DFT results

Within GGA-PBEsol, CdSbSnBr (Pmmn) (-1.5% uniaxial strain along [010]) is found to have a mean atomic volume of 27 Å³/atom.
Within PET-OMAD-S (machine-learned potential), IrRuGe2 (Pmc21) is found to have a mean atomic volume of 15 Å³/atom.
Within MACE-MPA-0 (machine-learned potential), TiGeSi2N4O2 (P1) (+2.4% [010] uniaxial strain) is found to have a mean atomic volume of 14 Å³/atom.
When NbZn2 (P63/mmc) is measured, the volume is 15.02 Å³/atom (diffraction). NbZn2 (Fd-3m) was studied in MS2, where its mean atomic volume equals 14 Å³/atom.